| Formula | Symmetry | observed | Functional | Result |
|---|---|---|---|---|
| orthorhombic Tl2PtS2 | Pbam, orthorhombic | - | HSE06 | computed smallest valence-to-conduction band separation at the same k-point 1.32 eV; computed fundamental gap including spin–orbit effects 0.33 eV; computed minimum direct band gap with spin-orbit coupling 1.12 eV |
| tetragonal Ba5Bi3O | I4/mcm, tetragonal | - | r²SCAN+rVV10 | shortest Ba–O bond length 2.51 Å; shortest Ba–Bi bond length 3.61 Å |
| orthorhombic C3H10Cl2N2Pd | Pbcm, orthorhombic | volume 10.75 Å³/atom (296 K, diffraction) | r²SCAN+rVV10 | volume per atom 10.0 Å^3/atom |
| monoclinic CsLiFe2Cl8 | C2/m, monoclinic | - | r²SCAN+U+rVV10 | effective electron mass at 4° to the a* axis 26 mₑ; me* along b 40 mₑ; me* at 4° from c 46 mₑ |
| monoclinic Sc4MgZr | C2/m, monoclinic | - | r2SCAN | scandium 3d density of states at the Fermi energy per eV per scandium atom 1.07; zirconium 4d density of states at the Fermi energy per eV per zirconium atom 0.77 |
| MFM-300(In) (C16H8In2O10) | - | - | r²SCAN+rVV10 | effective mass of electrons in the (001) plane 44 mₑ; c-axis electron effective mass 18 mₑ |
| monoclinic CuInHfSe3 | P2_1/m, monoclinic | - | r²SCAN shifted to the HSE06 gap | n(589 nm) at 19° from the a axis 3.47; principal index of refraction at λ = 589 nm with vibration direction 41° from c 3.75; refractive index n along [010] at λ = 589 nm 3.83 |
| monoclinic LiTaSe3 | C2, monoclinic | - | r²SCAN shifted to the HSE06 gap | refractive index in the long-wavelength limit 3.19; high-frequency dielectric constant 10.2; refractive index at 589 nm 2.88; long-wavelength birefringence 0.971; optical birefringence at 589 nm 1.139; energy at which direct absorption first reaches 1 per micrometre 1.27 eV |
| orthorhombic ordered Zr0.5Ti0.5Si | Pmn2_1, orthorhombic | - | HSE06 | computed band gap 0.00 eV |
| rhombohedral Y2InSe | R-3m, rhombohedral | - | r²SCAN+rVV10 | volume-specific absorption cross-section σ_abs/V of a small sphere in H₂O (400–700 nm) 26 μm²/μm³; volume-specific absorption cross-section σ_abs/V of a small sphere in H₂O (700–1350 nm) 5.6 μm²/μm³ |
| orthorhombic Mo2CoIr5 | Amm2, orthorhombic | - | r2SCAN | largest local spin moment inside an integration sphere 1.71 μ_B |
| cubic strontium hafnate | - | - | r2SCAN | number of electrons in occupied 5d states per Hf atom 1.8; DOS-weighted average of E − E_VBM over occupied Hf 5d states -3.01 eV; number of electrons in occupied 2p states per O atom 5.1; DOS-weighted average of E − E_VBM over occupied O 2p states -1.90 eV |
| triclinic RbIrH2Cl8 | P-1, triclinic | - | r²SCAN+rVV10 | energy above the convex hull 19 meV atom⁻¹; cohesive energy (E_coh) 2.88 eV per atom; volumetric mass density 3.44 g/cc; formation energy with SOC -0.929 eV per atom |
| rhombohedral lead metaniobate | R3, rhombohedral | PbNb2O6 (R3m): volume 13.62 Å³/atom (diffraction) | r2SCAN | volume per atom 13.7 Å^3/atom |
| triclinic ScZr3Sn | P-1, triclinic | - | r2SCAN | minimum Zr–Zr interatomic distance 3.03 Å; minimum Sc–Sc interatomic distance 3.05 Å; shortest Zr–Sn bond length 3.07 Å |
| perovskite holmium scandate | - | - | r2SCAN | main component Vzz of the EFG tensor at Sc 1.68 ×10²¹ V/m²; asymmetry parameter η of the Sc EFG tensor 0.90; magnitude of the Sc quadrupole coupling constant 8.95 MHz; position of the highest-frequency peak in the scandium NQR spectrum 1.75 MHz |
| tetragonal YSc4Ag5 | P4/mmm, tetragonal | - | r2SCAN | unscreened intraband plasma energy 4.66 eV; unscreened plasma energy (minimum over polarisation directions) 3.67 eV; lowest bulk plasmon energy 11.11 eV; localized surface plasmon resonance quality factor −ε1/ε2 at 633 nm 0.35; αs (opaque sample) 41 %; visible transmittance T_vis at a film thickness of 10 nm 51 % |
| cubic Cs2PbCdBr6 | Fm-3m, cubic | - | r²SCAN+rVV10 | volume per atom 36.7 Å^3/atom |
| La6SbP2Te3 | C2/m | - | r²SCAN+rVV10 | number of electrons in occupied 5d states per La atom 2.1; number of electrons in occupied 4f states per La atom 0.2; centroid of the occupied La 4f PDOS (EF = 0) -2.21 eV; number of electrons in occupied 5s states per Sb atom 1.4; centroid of the occupied Sb 5s PDOS (EF = 0) -9.18 eV; number of electrons in occupied 5p states per Sb atom 3.7 |
| C30H14F10 | P-1 | - | r²SCAN + spin-orbit coupling | spin splitting ΔEVB 0.00 meV; linear spin-splitting coefficient for holes 0.00 eV Å; SOC-induced conduction-band spin splitting 0.00 meV; conduction-band spin-splitting constant α 0.00 eV Å |
| monoclinic Cs3La2YTe6 | C2/m, monoclinic | - | r²SCAN+rVV10 | avg. Bader vol. (Cs) 40.8 Å³; avg. Bader vol. (La) 23.9 Å³; avg. Bader vol. (Y) 17.0 Å³; avg. Bader vol. (Te) 51.7 Å³ |
| Ca2Zn3GaGe4 | P-4m2 | - | r2SCAN | number of electrons in occupied 3d states per Zn atom 9.9; centroid of the occupied Zn 3d PDOS (EF = 0) -8.02 eV; number of electrons in occupied 4s states per Ga atom 1.2; centroid of the occupied Ga 4s PDOS (EF = 0) -7.09 eV; number of electrons in occupied 4p states per Ga atom 2.2; centroid of the occupied Ga 4p PDOS (EF = 0) -4.98 eV |
| monoclinic MgAl2B28 | Cm, monoclinic | Mg0.5AlB14 (alloy, MgAlB14 type, orthorhombic, Imma): density 2.6 g/cm³ | r2SCAN | energy above the convex hull 22 meV atom⁻¹; cohesive energy (E_coh) 5.97 eV per atom; volumetric mass density 2.61 g/cc |
| hexagonal LiAcRuH6 | P-6m2, hexagonal | - | r²SCAN shifted to the HSE06 gap | computed excess of the optical onset over the energy gap 0.45 eV; energy at which direct absorption first reaches 10 per micrometre 2.52 eV; direct absorption coefficient at 589 nm 7.1 per μm; photovoltaic efficiency limit of a 0.5 μm film from direct optical transitions 20.1 % |